Simulation summary

Q: What does PET-OMAD-S (machine-learned potential) give for cubic MoHf3C4 (Pm-3m)?
A: The volume is 11.6 Å³ per atom.

Q: What does N12 give for rock-salt PbSe (Fm-3m) (-3.6% uniaxial strain along [111])?
A: The volume is 28.7 Å³ per atom.
When unstrained PbSe (Fm-3m) is measured, the volume is 28.71 Å³/atom (diffraction).